DFT results

KSnBi (No. 186)
functional: r2SCAN
density: 5.233 g/cm³
mean distance to the nearest neighbour: 3.210 Å
lattice constant a: 4.537 Å
lattice constant c: 13.06 Å
mean distance from the Bi site to its 3 nearest neighbours: 3.000 Å

Sr4GeSeBr2 (No. 10)
functional: r2SCAN
volume: 33.8 Å³ per atom

MnTe2 (No. 64), -0.8% (001) biaxial strain
functional: r2SCAN+rVV10
density of states within about 0.2 eV of the Fermi level: 0.431 states/eV per atom
spin polarisation near the Fermi level: 63.14 %
largest spin moment on one atom: 3.644 μB
energy relative to the unstrained cell: 0.863 meV/atom
mean in-plane stress, positive in tension: -0.528 GPa
measured: unstrained MnTe2 (cubic, Pa-3): ordered moment 5 μB (for Mn, 4.2 K)

Ba3GeO (No. 221)
functional: LDA
longitudinal speed of sound in a polycrystal: 3.854 km/s
transverse speed of sound in a polycrystal: 2.225 km/s
elastic Debye temperature: 239.1 K

LaP2 (No. 225)
functional: HSEsol
volume: 25.4 Å³ per atom
measured: LaP2 (Cc): volume 22.77 Å³/atom (diffraction)

AuBe5-type UNi5, +1.5% (111) biaxial strain
functional: r2SCAN
volume: 12.7 Å³ per atom

CrInO4 (No. 164)
functional: vdW-DF
remark: doubtful: it includes the strain energy of another functional's geometry
energy of formation: -1.79 eV per atom

K2CdSiTe4 (No. 121), I-42m ordered phase, 33% dissimilar pairs
functional: r2SCAN
energy of formation: -0.68 eV per atom